At the LDA level, La6PSb5 (space group C2/m) (remark: doubtful: it includes the strain energy of another functional's geometry) shows an energy of formation of -1.29 eV per atom.
According to r2SCAN+D3(BJ)-ATM, Rb3IrO4 (space group I4/mmm) (remark: doubtful: it includes the strain energy of another functional's geometry) has an energy of formation of -1.40 eV per atom.
At the TM level, Sc3As2Se (space group C2/c) (remark: doubtful: it includes the strain energy of another functional's geometry) shows an energy of formation of -1.57 eV per atom.
At the LDA level, ZrNbTiGe2 (space group Cmmm) (remark: doubtful: it includes the strain energy of another functional's geometry) shows an energy of formation of -0.73 eV per atom.
According to MACE-MPA-0 (machine-learned potential), Mg3Au2In4 (space group C2/m) (remark: doubtful: it relaxed to a cell whose proportions differ from the given one's by over 8%) has an energy of formation of -0.25 eV per atom.
At the GAM level, ordered In0.6Al0.2Ga0.2P0.2As0.8 (space group C2) (remark: doubtful: it includes the strain energy of another functional's geometry) shows an energy of formation of -0.05 eV per atom.
According to LDA, a free-standing 2D crystal of TlCuSe (space group P4/nmm) (1 layer) (remark: doubtful: it includes the strain energy of another functional's geometry) has an energy of formation of -0.11 eV per atom.
According to r²SCAN, Ti4VGa5 (space group P4/mmm) has an energy of formation of -0.47 eV per atom.
According to PBEsol, In2GaAlO6 (space group R-3) has an energy of formation of -2.03 eV per atom.
At the PBEsol level, FeCoPt6Ni6 (space group Cm) shows an energy of formation of -0.01 eV per atom.
At the r²SCAN level, Hf3Ti4N7 (space group R-3m) shows an energy of formation of -1.89 eV per atom.
According to GAM, TaPd3 (space group P63/mmc) (remark: doubtful: it includes the strain energy of another functional's geometry) has an energy of formation of -0.26 eV per atom. As measured, TaPd3 (I4/mmm) has a formation enthalpy of -144.4 kJ/mol (direct synthesis calorimetry at 1473 K).